Task: estimate the r2SCAN meta-GGA result for ordered PbHf0.5Ti0.5O3 (space group P4mm, no. 99).
Answer: theoretical lowest direct bandgap 3.337 eV

Task: estimate the GFN1-xTB (tight binding) result for B20 CoSi (space group P213).
Answer: bulk modulus B0 195 GPa
As measured, it has a bulk modulus of 207 GPa.

Q: What does PET-OMat-S (machine-learned potential) give for intermetallic PdCuAl4 (space group P4/mmm, no. 123)?
A: The formation enthalpy is -0.27 eV per atom.

Task: estimate the DFT-LDA result for barium zirconium lead oxide (Ba2ZrPbO6) (space group P4/mmm, no. 123).
Answer: a-axis length 5.930 angstrom, c-axis lattice parameter 4.214 angstrom, density 7.499 g cm⁻³ and mean NN distance 2.253 angstrom